Calculated properties

GGA-PBEsol gives YAuGa intermetallic (#194) a cell volume per atom of 20.2 A^3/atom.
As measured, Y (P63/mmc) at ambient pressure has a volume of 33.18 Å³/atom (diffraction). GGA-PBEsol predicts that hcp Y (pressure: 4 GPa) has a cell volume per atom of 28.7 A^3/atom.
GGA-PBE gives Hf2Ge (hafnium germanide) (#140) a cell volume per atom of 19.6 A^3/atom.
GFN1-xTB (tight binding) gives CSi3 (P-4m2) a cell volume per atom of 16.0 A^3/atom.